Simulation summary

[PBE] tetragonal ScYN2 [#123]: formation energy = -1.74 eV per atom
[revPBE] cubic LiAu3 [#221], Pd atom occupying a Li lattice site, 12.5% Pd doping (remark: doubtful): density of states within about 0.4 eV of the Fermi level = 0.284 states/eV per atom
[PBEsol] Ti, (10-10) film, about 13 Å thick, with Ag for the outermost Ti: magnetic moment = 0.20 μB per atom
[PBE] ZnZr2, (100) thin film, slab thickness of about 8 Å: lattice constant a = 3.288 Å, lattice constant b = 11.40 Å, mean distance to the nearest neighbour = 2.922 Å, height between the outermost atoms = 6.913 Å
[PBE+D3(BJ)] 3R-tungsten disulphide [#160]: lattice constant a = 3.157 Å, lattice constant c = 18.11 Å, density = 7.904 g/cm³, mean distance to the nearest neighbour = 2.407 Å, mean spacing of the layers = 6.035 Å; vs observed: a = 3.158, c = 18.49 Å (diffraction), density 7.73 g/cm³ (3R)
[PBE+D3(BJ)] trigonal ordered GaSe0.75S0.25 [#156], neutral vacant Ga site (site 3 of 4), (0001)-oriented, in-plane biaxial strain of -2.4%, supercell size 32 atoms: mean outward shift of the defect site's first shell of neighbours = 0.169 Å
[PET-OMat-S (machine-learned potential)] trigonal Ta2HfC3 [#164], Mn atom occupying a Ta lattice site, substitution level 1/8: substitution energy = 2.40 eV
[r2SCAN+D3(BJ)] monoclinic ZrHf2S4TeSe [#8]: volume = 25.0 Å³ per atom
[HSE06] BiSbS3 [Cm], sheet, 2 layers: theoretical smallest direct gap = 1.495 eV
[LAK] rhombohedral Sn4KP3O12 [#161]: hole mass (harmonic mean over directions) = 2.139 m_e
[PBE] tetragonal VScSr2O6 [#87]: formation energy = -2.95 eV per atom
[PBE] Na4ZrSnSe6 [P1]: theoretical band gap = 0.68 eV
[PBEsol] beta-yttrium pyrosilicate, (1 1 0) facet, 5.4 Å thin film: mean distance to the nearest neighbour = 1.736 Å, distance between the film's outermost nuclei = 4.146 Å, shortest distance between two atoms = 1.625 Å
[r²SCAN] rutile titania [#136] (remark: doubtful: it includes the strain energy of another functional's geometry): formation energy = -3.33 eV per atom; vs observed: formation enthalpy -942 kJ/mol, or -3.25 eV/atom (rutile, 298 K)
[PBEsol] orthorhombic palladium monogermanide, (0 1 0) facet, 7.2 Å thin film (remark: doubtful: it includes the strain energy of another functional's geometry): surface energy = 1.29 J/m²
[LDA] hexagonal Tl3Hf4 [#191]: theoretical band gap = 0.00 eV
[PBE+D3(BJ)] monoclinic ordered Hf0.75Zr0.25S2 [#12], neutral vacant Hf site (site 2 of 2), calculated in a cell of 24 atoms (remark: doubtful: the moment doesn't fit the electron count, so bands are partly filled on this k-mesh): net spin moment of the cell = 0.801 μB, largest spin moment on one atom = 0.105 μB
[WC] rhombohedral nickel(II) oxide [#166]: theoretical widest gap near the Fermi level = 0.820 eV, theoretical gap between filled and empty levels = 0.820 eV; vs observed: band gap 4.0 eV (powder, O K-edge x-ray emission and absorption)
[PBEsol] hafnia, (001) thin film, slab thickness of about 8 Å: lattice constant a = 6.803 Å, lattice constant b = 6.803 Å, mean distance to the nearest neighbour = 1.993 Å, height between the outermost atoms = 6.401 Å
[r2SCAN+D3(BJ)] monoclinic Ga2AsI [#8]: lattice constant a = 16.06 Å, lattice constant b = 3.985 Å, lattice constant c = 11.58 Å, density = 4.945 g/cm³, mean distance to the nearest neighbour = 2.525 Å, β of the conventional cell = 112.0 °
[PBE+D2] GeSi5 [P-3m1], neutral Ge-on-Si antisite (site 1 of 5), 48-atom cell (remark: doubtful): theoretical widest gap near the Fermi level = 0.604 eV, theoretical gap between filled and empty levels = 0.604 eV
[PBE] orthorhombic Al4Ti [#71], (0 0 1) facet, 14.0 Å thin film: work function = 4.64 eV
[PBE] scheelite-type hafnium germanate, neutral Ge on the Hf site, calculated in a cell of 24 atoms: theoretical widest gap near the Fermi level = 1.769 eV, theoretical gap between filled and empty levels = 1.769 eV
[LDA] CuAu-ordered Ga2PAs [P-4m2], neutral P interstitial, 32-atom cell, from the pure elements: formation energy = 3.18 eV